{"formula": "AlCsSe3", "sg": "#9", "case": "under biaxial strain of +1.6% in the (001) plane", "xc": "HSE06", "theoretical band gap Eg [eV]": 2.85}
{"formula": "AlLiO4Si", "sg": "#82", "xc": "RS-DDH", "theoretical smallest direct gap [eV]": 9.601}
{"formula": "LaPdZnPb2", "sg": "I-4m2", "xc": "PBEsol", "lowest zone-center optical phonon frequency (negative if imaginary) [cm^-1]": -55.68}
{"formula": "Cl6RbSbZn", "sg": "#149", "xc": "MS-B86bl", "V/N [A^3/atom]": 33.9}
{"formula": "BaSn2", "sg": "#227", "xc": "LAK", "V/N [A^3/atom]": 34.1, "lab value": "BaSn2 (P-3m1): volume = 34.65 Å³/atom (293 K, diffraction)"}
{"formula": "Au3MgMnSn", "sg": "#160", "xc": "N12", "remark": "not the ground state", "theoretical band gap Eg [eV]": 0.00}
{"formula": "Al2C4MoTi5", "sg": "#156", "xc": "HSE06", "density of states within about 0.4 eV of the Fermi energy [states/eV per atom]": 0.236}
{"formula": "Al3Ti2W", "sg": "#65", "xc": "PBEsol", "V/N [A^3/atom]": 15.4}
{"formula": "B2 cobalt monosilicide", "case": "+0.5% [001] uniaxial strain", "xc": "r2SCAN", "lowest zone-center optical phonon frequency (negative if imaginary) [cm^-1]": 289.5}
{"formula": "rock-salt sodium bromide", "case": "under +2.25% shear between [110] and [001]", "xc": "r2SCANh", "theoretical smallest direct gap [eV]": 5.635, "strain energy per atom [meV/atom]": 0.478, "shearing stress (τ) [GPa]": 0.235, "lab value": "unstrained NaBr (Fm-3m): band gap = 7.1 eV"}
{"formula": "CuH2K", "sg": "#12", "xc": "M06", "theoretical smallest direct gap [eV]": 3.561}
{"formula": "Ga2RhRu", "sg": "#123", "xc": "PET-OMat-S (machine-learned potential)", "formation energy per atom [eV/atom]": -0.50}
{"formula": "Ra3CaO4", "sg": "Cmmm", "xc": "r2SCAN", "lowest zone-center optical phonon frequency (negative if imaginary) [cm^-1]": -135.0, "average ε∞": 3.954, "direction-averaged n(0)": 1.988}
{"formula": "Sr2Sb2O7 (strontium pyroantimonate)", "sg": "#74", "case": "under biaxial strain of -1.6% in the (001) plane", "xc": "r2SCAN", "a [Å]": 7.363, "b lattice parameter [Å]": 10.23, "lattice parameter c [Å]": 7.796, "theoretical density [g/cm3]": 6.001, "nearest-neighbor distance averaged over all atoms [Å]": 2.046, "shortest O nearest-neighbour distance [Å]": 1.934, "lab value": "Sr2Sb2O7 (Imma): a = 7.456, b = 10.371, c = 7.686 Å (powder, on the paper's own axes)"}
{"formula": "Ag7Pd", "sg": "#225", "xc": "HISS", "V/N [A^3/atom]": 17.3}
{"formula": "Be2Cd2ZnTe5", "sg": "R3m", "xc": "PET-OMat-S+D3(BJ) (machine-learned potential)", "V/N [A^3/atom]": 27.9}